Computed values

Formula; Space group; Case; experimental value; Functional; Result
CaF2; Fm-3m; -; C44 = 33.9 GPa (293 K), C66 = 33.8 GPa (fluorite, single crystal); r2SCAN+D3; "elastic stiffness c33 175 GPa; elastic stiffness c44 36.4 GPa; elastic stiffness c66 36.4 GPa"
Pb2MnO4; P-421c; on the r2SCAN+U structure; -; r2SCANh; calculated energy gap 2.42 eV
orthorhombic LaGaO3; -; based on the r2SCAN crystal structure; band gap = 4.4 eV; an optimally tuned hybrid with spin-orbit coupling; calculated energy gap 5.97 eV
B11 TiAu; P4/nmm; -; a = 3.335, c = 6.028 Å; HSE; "unit-cell edge length a 3.272 angstrom; unit-cell parameter c 6.229 angstrom"